LC-ωPBE gives Zn2SiO4 (space group Cmc21) a mean atomic volume of 8.8 Å³/atom. In experiments on Zn2SiO4 (R-3), the volume is 12.46 Å³/atom (diffraction).

TM gives stannite-type CuZn2InS4 a mean atomic volume of 20.1 Å³/atom.

PBEsol gives tetragonal lead titanate ((110) plane strained biaxially by -1%) a mean atomic volume of 12.5 Å³/atom. Measurements on unstrained PbTiO3 (P4mm) find a volume of 12.67 Å³/atom (158 K, diffraction).

PET-OMat-S (machine-learned potential) predicts that monoclinic ZrSnO4 (space group No. 14) has a mean atomic volume of 12.9 Å³/atom.

PBEsol predicts that cubic Ca2Ru (space group No. 225) has a mean atomic volume of 25.9 Å³/atom.

HISS gives CuAl (space group Pm-3m) (+1.6% biaxial strain in the (001) plane) a mean atomic volume of 13.2 Å³/atom. In the lab, unstrained CuAl (C2/m) shows a volume of 14.03 Å³/atom (diffraction).

PET-MAD-S 1.6 (machine-learned potential) predicts that vacancy-ordered double perovskite rubidium hexabromostannate (space group No. 225) ((001) plane strained biaxially by +0.75%) has a mean atomic volume of 34.4 Å³/atom.

SevenNet-l3i5 (machine-learned potential) gives Ba2As2O7 (space group Imma) a mean atomic volume of 13.7 Å³/atom.

PET-MAD-S 1.6 (machine-learned potential) predicts that tetragonal aluminum nitride (space group No. 136) (-1.5% [110] uniaxial strain) has a mean atomic volume of 10.7 Å³/atom. As measured, unstrained AlN (P63mc) has a volume of 10.43 Å³/atom (diffraction).

optB86b-vdW gives IrPdGeSi (space group Pmn21) a mean atomic volume of 15.3 Å³/atom.

r²SCAN predicts that rhombohedral CdPbS2 (space group No. 160) has a mean atomic volume of 29.8 Å³/atom.

r²SCAN gives hexagonal zinc telluride (space group No. 186) (under 4 GPa) a mean atomic volume of 26.7 Å³/atom. When ZnTe (F-43m) at ambient pressure is measured, the volume is 28.22 Å³/atom (diffraction).

PET-OMAD-S (machine-learned potential) gives Ba4Zn2SbAsBi2 (space group Cm) a mean atomic volume of 35.7 Å³/atom.

r²SCAN gives trigonal Th2NBiO (space group No. 156) a mean atomic volume of 22.1 Å³/atom.

HSE12s gives tetragonal MoRuAu (space group No. 107) a mean atomic volume of 15.4 Å³/atom.

PBEsol predicts that tetragonal Sr2Cr3As2O2 (space group No. 119) (under 8 GPa) has a mean atomic volume of 14.7 Å³/atom.

PBEsol predicts that LuCuO2 (space group P63/mmc) (-1% biaxial strain in the (10-10) plane) has a mean atomic volume of 14.1 Å³/atom.

LDA predicts that orthorhombic indium monotelluride (space group No. 58) has a mean atomic volume of 29.5 Å³/atom. Experiment gives InTe (Fm-3m) a volume of 29.22 Å³/atom (diffraction).

vdW-DF-cx predicts that rhombohedral BaTiO3 (space group R3m) has a mean atomic volume of 12.9 Å³/atom. In the lab, BaTiO3 (R3m) shows a volume of 12.83 Å³/atom (diffraction).

r²SCAN predicts that rhombohedral KBr2Cl (space group No. 166) has a mean atomic volume of 45.9 Å³/atom.

PBEsol+D3(BJ) gives trigonal GaAl2P2As (space group No. 156) a mean atomic volume of 20.8 Å³/atom.

PBEsol gives Ba4ZnCd3Sn4 (space group Imm2) a mean atomic volume of 32.2 Å³/atom.

r²SCAN gives orthorhombic CrPd2 (space group No. 69) a mean atomic volume of 14.5 Å³/atom.

rVV10 gives trigonal Bi4As2Se3 (space group No. 164) a mean atomic volume of 29.3 Å³/atom.